Within isotropic Eliashberg theory in r2SCAN, tetragonal SrHg$_{2}$In$_{2}$ in No. 139 is found to have a superconducting transition temperature from isotropic Eliashberg theory of 1.0 K. monoclinic NaAu$_{3}$Ga$_{5}$ in No. 5 was studied in DFT (r2SCAN), where its E$_{form}$ equals -0.17 eV atom⁻¹. Within DFT (r2SCAN), Rb4Au7Sn2 in R-3m is found to have a cell volume per atom of 30.4 A^3/atom. In experiments on Rb4Au7Sn2 (R-3m), the volume is 29.88 Å³/atom (diffraction). tetragonal Pd$_{2}$TiTe$_{2}$ in No. 122 was studied in DFT-PBEsol, where its magnetic moment equals 0.00 Bohr magnetons per atom. Within HSE06+D3, Pb2TeI2 in R-3m is found to have a calculated lowest direct bandgap of 1.91 eV, a volumetric mass density of 7.10 g/cc and an energy relative to competing phases of 12 meV per atom. Within DFT (r2SCAN), orthorhombic IrOsO$_{4}$ in No. 65 is found to have a cell volume per atom of 10.6 A^3/atom. Within DFT (r2SCAN), tetragonal LuPd$_{2}$Si$_{2}$ in No. 139 is found to have an E$_{form}$ of -0.91 eV atom⁻¹. Within r2SCAN+rVV10, trigonal copper(I) telluride in No. 164 is found to have a magnetic moment of 0.00 Bohr magnetons per atom.